NbWS4 (Cm), +2.4% biaxial strain in the (100) plane; PBE+D3(BJ); cell length a 11.83 Å; lattice constant b 3.308 Å; lattice parameter c 5.746 Å; density 6.064 g/cm3; mean NN distance 2.431 Å; minimum first-shell distance around S 2.418 Å
Al$_4$PAs$_3$ (Cm), biaxial ε$_∥$ = -1.5%, (001) plane; PBEsol; cell length a 14.53 Å; lattice constant b 3.912 Å; lattice parameter c 6.910 Å; density 3.450 g/cm3; mean NN distance 2.403 Å; minimum first-shell distance around As 2.422 Å
CoPtPdNi (Pm), -1% biaxial strain in the (001) plane; PBEsol; cell length a 5.268 Å; lattice constant b 2.633 Å; lattice parameter c 7.758 Å; density 13.74 g/cm3; mean NN distance 2.585 Å; minimum first-shell distance around Ni 2.567 Å
RuNiGa$_2$ (P4/mmm), 6 GPa; PBE; cell length a 3.006 Å; lattice parameter c 5.679 Å; density 9.681 g/cm3; mean NN distance 2.549 Å; average of the 8 shortest interatomic distances from the Ni site 2.542 Å
GdScO$_3$ (P3m1); LDA; cell length a 3.528 Å; lattice parameter c 5.596 Å; density 6.888 g/cm3; mean NN distance 2.142 Å [expt.: GdScO3 (perovskite, Pnma): density = 6.638 g/cm³ (from unit-cell volume)]
GeSiO$_4$ (Cm), Cm chemical order, 75% hetero-pairs; PBE; cell length a 9.901 Å; lattice constant b 10.51 Å; lattice parameter c 5.138 Å; density 2.383 g/cm3; mean NN distance 1.672 Å
Ba$_2$AuInCl$_8$ (P4mm), 1 GPa; PBE+D3(BJ); cell length a 4.991 Å; lattice parameter c 13.30 Å; density 4.361 g/cm3; mean NN distance 2.704 Å; minimum first-shell distance around Ba 2.972 Å; longest Ba–neighbour distance in the first coordination sphere 3.549 Å
LaIrIn$_5$ (P4/mmm), biaxial ε$_∥$ = +1.6%, (001) plane; PBEsol; cell length a 4.755 Å; lattice parameter c 7.433 Å; density 8.945 g/cm3; mean NN distance 2.927 Å; minimum first-shell distance around La 3.287 Å; longest La–neighbour distance in the first coordination sphere 3.362 Å [expt.: unstrained LaIrIn5 (P4/mmm): a = 4.69 Å (single crystal, single-crystal X-ray diffraction)]